Calculated properties

formula  symmetry  method  remark  result  observed
cubic LiZnP  #216  PBEsol  -  average volume per atom 15 A^3/atom  volume = 16.08 Å³/atom (diffraction)
monoclinic Ga₂O₃  -  BLYP  of the electrons alone, at long wavelengths  index of refraction 2.06; double refraction 0.0352  refractive index = 1.89 (β)